| Crystal | Space group | Case | measured | Method | Remark | Result |
|---|---|---|---|---|---|---|
| NaSrP | F-43m | - | - | DFT (LDA) | - | volume 27.4 Å³/atom |
| Ba2CaTe3 | P-3m1, #164 | - | - | DFT-PBEsol | - | volume 38.1 Å³/atom |
| AcSBr | P4/nmm, #129 | - | - | DFT-HSE06 | - | bulk modulus 48 GPa |
| zinc-blende aluminum nitride | - | (001)-plane biaxial strain: +1% | unstrained AlN (zinc blende, F-43m): band gap 5.34 eV (indirect) | evGW0@r2SCAN | - | calculated band gap 5.11 eV |
| Ca2IrH5 | I4mm, #107 | lattice parameters set to Sr2IrH5 values | - | DFT-r2SCAN | without LO-TO splitting | top optical phonon 1988 cm-1 |
| In4PAs2Sb | R3m | - | - | PET-OMAD-S (machine-learned potential) | - | volume 29.0 Å³/atom |
| tin(IV) sulfide (SnS2) | Pna21, #33 | - | SnS2 (P-3m1): band gap 2.31 eV | DD-PBE0 | - | calculated band gap 3.15 eV |
| HfZnGa2 | P4/mmm, #123 | - | - | AM05 | - | density of states within about 0.2 eV of the Fermi level 0.280 states/eV per atom; mean Fermi velocity 8.193 10⁵ m/s |
| CoAu2AgIn | P3m1, #156 | - | - | DFT-r2SCAN | - | net moment 0.39 μB/atom |
| NaBiW2O8 | I-4 | - | NaBiW2O8 (alloy, I41/a): band gap 3.6 eV (10 K, optical transmission) | DFT-HSE06 | - | calculated band gap 4.22 eV |
| CsAgF5 | C2/m, #12 | - | - | SOGGA11 | - | density of states within about 0.2 eV of the Fermi level 0.121 states/eV per atom |
| AgCuAl2Te4 | I-4, #82 | - | - | GW (G0W0@HSE06) | - | calculated smallest direct gap 2.290 eV |
| zirconium trisulfide (ZrS3) | P21/m, #11 | -2% uniaxial deformation along [100] | unstrained ZrS3 (ZrSe3 type, P21/m): highest zone-centre phonon 530 cm⁻¹ (Ag mode, S-S pair stretch, Raman) | DFT (LDA) | without LO-TO splitting | top optical phonon 497 cm-1 |
| Rb2CdF2Cl2 | I4/mmm, #139 | at 4.5 gigapascals | - | DFT-PBEsol | - | volume 20.9 Å³/atom |
| HfTe | P-6m2, #187 | at 8 gigapascals | - | PET-OMat-S (machine-learned potential) | - | volume 22.1 Å³/atom |
| TaPtNi2 | I4/mmm | - | - | MACE-MPA-0 (machine-learned potential) | - | elastic constant C44 148.2 GPa; Poisson's ratio (Hill average) 0.308; longitudinal speed of sound in a polycrystal 5.029 km/s; transverse speed of sound in a polycrystal 2.651 km/s; elastic Debye temperature 368.7 K |
| cubic zirconium trialuminide | - | lattice parameters set to ZrPt3 values | - | revTPSS | - | density of states within about 0.2 eV of the Fermi level 0.435 states/eV per atom; mean Fermi velocity 7.361 10⁵ m/s |
| ScFeGa5 | P4/mmm, #123 | - | - | DFT-HSE06 | - | density of states within about 0.2 eV of the Fermi level 0.304 states/eV per atom |
| 1T-hafnium diselenide | P-3m1, #164 | (0001)-plane biaxial strain: +0.75% | - | r2SCAN+D3(BJ) | - | volume 25.4 Å³/atom |
| VW | Fd-3m, #227 | (111)-plane biaxial strain: +0.75% | - | DFT-r2SCAN | without LO-TO splitting | top optical phonon 292 cm-1 |
| Sn4SSeTe2 | R3m, #160 | ε_biax = +3.6% in the (11-20) plane, all other strains zero | - | DFT-PBEsol | doubtful: the cells may differ in a second way, such as a distortion that only some of them made, so their differences needn't come from the stated change | calculated band gap 0.00 eV |
| Y4CuAg3Sn2 | Cm | - | - | HISS | - | volume 23.3 Å³/atom |
| Sc2HgIn | Fm-3m, #225 | - | - | DFT-PBEsol | - | volume 21.3 Å³/atom |
| CsRbSn2O3 | R-3m | -0.8% biaxial strain in the (10-10) plane | - | r2SCAN+D3(BJ) | - | volume 24.1 Å³/atom |